Calculated properties

r2SCAN, at 300 K with vibrations run on ScVCoB6 (Pmma) finished: volume at 300 K with vibrations by r2SCAN = 8.37 Å³ per atom
r2SCAN, at 300 K with vibrations run on LuZrO3F (P21) finished: volume at 300 K with vibrations by r2SCAN = 12.16 Å³ per atom
r2SCAN+rVV10, at 300 K with vibrations run on B2 H2 O5 Sr1 (P2₁) finished: volume at 300 K with vibrations by r2SCAN = 8.77 Å³ per atom
r2SCAN, at 300 K with vibrations run on B1 Be1 W1 (P6₃/mmc) finished: volume at 300 K with vibrations by r2SCAN = 9.33 Å³ per atom
r2SCAN, at 300 K with vibrations run on rocksalt ThC (Fm3̄m) finished: volume at 300 K with vibrations by r2SCAN = 19.48 Å³ per atom
r2SCAN, at 300 K with vibrations run on Co2 H1 Mn1 O6 (Pmn2₁) finished: volume at 300 K with vibrations by r2SCAN = 8.09 Å³ per atom
r2SCAN, at 300 K with vibrations run on MgAu3Al5 (Imm2) finished: volume at 300 K with vibrations by r2SCAN = 18.83 Å³ per atom
r2SCAN, at 300 K with vibrations run on cubic BaOsO₃ finished: volume at 300 K with vibrations by r2SCAN = 13.21 Å³ per atom
r2SCAN, at 300 K with vibrations run on NiTh4N4 (I4/mmm) finished: volume at 300 K with vibrations by r2SCAN = 16.79 Å³ per atom
r2SCAN, at 300 K with vibrations run on Th3P2N2 (R-3m) finished: volume at 300 K with vibrations by r2SCAN = 21.81 Å³ per atom
r2SCAN, at 300 K with vibrations run on ordered AlTa₀.₂₅Nb₀.₇₅O₄ (P2) finished: volume at 300 K with vibrations by r2SCAN = 10.13 Å³ per atom
r2SCAN, at 300 K with vibrations run on B1 C1 N1 (P2/m) finished: volume at 300 K with vibrations by r2SCAN = 5.89 Å³ per atom
r2SCAN+rVV10, at 300 K with vibrations run on Be1 F4 Li2 (Fd3̄m) finished: volume at 300 K with vibrations by r2SCAN = 8.38 Å³ per atom [experiment: Be1 F4 Li2 (R-3): volume = 10.82 Å³/atom (diffraction)]
r2SCAN, at 300 K with vibrations run on Co2 Ni4 Si3 (Pnma) finished: volume at 300 K with vibrations by r2SCAN = 10.75 Å³ per atom
r2SCAN, at 300 K with vibrations run on Be1 N2 W1 (R3m) finished: volume at 300 K with vibrations by r2SCAN = 8.96 Å³ per atom